[vdW-DF3-opt2] TaCl3 (C2/m): computed band gap = 0.19 eV
[r2SCAN+D4] skutterudite CoAs3 (Im-3): computed band gap = 0.22 eV; vs experiment: band gap = 0.25 eV (skutterudite, approximate)
[r2SCAN+D4] NaBa4Sb3O12 (Im-3m): computed band gap = 2.61 eV
[G0W0@r2SCAN, plus r2SCAN's shift by spin-orbit coupling] chalcopyrite LiGaTe2 (I-42d), geometry optimized at the r²SCAN+rVV10 level: computed band gap = 2.71 eV; vs experiment: band gap = 2.41 eV (chalcopyrite, single crystal, 298 K)
[HSE] C-type Lu2O3: computed band gap = 5.32 eV; vs experiment: band gap = 5.8 eV (cubic)
[PBE0] ZnCo2O4 (Fd-3m), using the r2SCAN+U-optimized structure: computed band gap = 4.72 eV; vs experiment: ZnCo2O4 (Fd-3m): band gap = 1.3 eV (film, x-ray photoemission and absorption with optical spectroscopy)
[r2SCAN+D3] LiAlO2 (P41212): computed band gap = 5.58 eV
[B3LYP] KAl3(SO4)2(OH)6 (R-3m): computed band gap = 7.81 eV
[PBE+D3] Pd3P2S8 (P-3m1): computed band gap = 1.43 eV; vs experiment: band gap = 2.2 eV
[G0W0@HSE06] claudetite I (As2O3), geometry optimized at the r²SCAN+rVV10 level: computed band gap = 6.35 eV; vs experiment: band gap = 4.0 eV (monoclinic)
[B3LYP] Tl6SI4 (P4/mnc), on the r2SCAN+rVV10 structure (remark: it relaxed far from the starting structure): computed band gap = 2.51 eV; vs experiment: band gap = 2.04 eV (direct)
[optB86b-vdW] K2Mn(SO4)2·2H2O (P-1): computed band gap = 2.56 eV
[HSE06 with spin-orbit coupling] elpasolite Cs2NaBiCl6, geometry optimized at the r²SCAN+rVV10 level: computed band gap = 3.72 eV; vs experiment: optical gap = 3.1 eV (powder, diffuse reflectance)
[MS2] WCl6 (R-3): computed band gap = 1.96 eV
[CAM-B3LYP] LaCuOTe (P4/nmm), r²SCAN-relaxed geometry: computed band gap = 4.88 eV; vs experiment: band gap = 2.29 eV (powder, 293 K, diffuse reflectance)
[BLYP] ZrSe3 (P21/m) (remark: it relaxed far from the starting structure): computed band gap = 0.70 eV; vs experiment: band gap = 1.1 eV (single crystal, 295 K, optical absorption)
[GLLB-SC] K2PdSe10 (Pbam), geometry optimized at the r²SCAN+rVV10 level: computed band gap = 1.57 eV
[PBE0] CdMoTeO6 (P-421m), geometry optimized at the r²SCAN+rVV10 level: computed band gap = 5.06 eV; vs experiment: band gap = 3.59 eV (tetragonal)
[mTASK] demicheleite-(Cl) (BiSCl), geometry optimized at the r²SCAN+rVV10 level: computed band gap = 3.05 eV; vs experiment: band gap = 1.89 eV (experimental value quoted from Springer Materials)
[HSE] monoclinic WO3 (P21/c), r²SCAN-relaxed geometry: computed band gap = 2.92 eV; vs experiment: band gap = 2.8 eV (n-type)
[B3LYP] chalcopyrite CuGaS2, r²SCAN-relaxed geometry: computed band gap = 2.41 eV; vs experiment: band gap = 2.4 eV (chalcopyrite)
[r2SCANh] LiInS2 (Pna21): computed band gap = 3.39 eV; vs experiment: band gap = 3.59 eV (298 K)
[G0W0@r2SCAN] Ba3Tb2P4S16 (Pbcn), r²SCAN-relaxed geometry (remark: 4f levels left out): computed band gap = 4.12 eV
[GLLB-SC] sulvanite Cu3NbS4, r²SCAN-relaxed geometry: computed band gap = 2.83 eV
[r2SCAN0] Ba8Sn4S15 (Pca21): computed band gap = 3.88 eV; vs experiment: band gap = 2.31 eV (orthorhombic)
[r2SCAN0] CaIrO3 (Cmcm): computed band gap = 2.48 eV; vs experiment: band gap = 0.34 eV (post-perovskite, resistivity)
[r2SCANh] defect chalcopyrite HgGa2S4: computed band gap = 2.68 eV; vs experiment: band gap = 3.0 eV (extrapolated to 0 K, by photoluminescence excitation, on a single crystal)
[PBE0] CuSO4 (Pnma): computed band gap = 4.57 eV
[an optimally tuned hybrid with spin-orbit coupling] tetragonal BaMoO4, r²SCAN-relaxed geometry: computed band gap = 6.62 eV; vs experiment: optical gap = 4.5 eV (scheelite, powder, ball-milled 5 h at 500 rpm, crystallite size 24 nm, UV-Vis absorption)
[optB88-vdW] spinel ZnCr2S4 (Fd-3m): computed band gap = 0.84 eV
[r2SCAN0] ZnAs (Pbca): computed band gap = 1.74 eV; vs experiment: band gap = 0.9 eV (diffuse reflectance)
[r2SCAN0] α-Ge: computed band gap = 1.55 eV